DFT results

crystal  space group  system  theory  volume [Å³ per atom]  experimental value
LiYOSe  R3m  -  r²SCAN  17.5  -
rhombohedral TlBiS2  No. 166  at p = 0.5 GPa  LDA  25.1  TlBiS2 (R-3m) at ambient pressure: volume 26.59 Å³/atom (295 K, diffraction)